Calculated properties

According to MACE-MPA-0 (machine-learned potential), rutile IrO2 (-1.5% biaxial strain in the (001) plane) has a volume of 10.9 Å³ per atom. As measured, unstrained IrO2 (P42/mnm) has a volume of 10.68 Å³/atom (diffraction).
At the PBE+D3 level, LiAg2Al (space group Fm-3m) shows a volume of 15.2 Å³ per atom. Measurements on it find a volume of 15.74 Å³/atom (diffraction).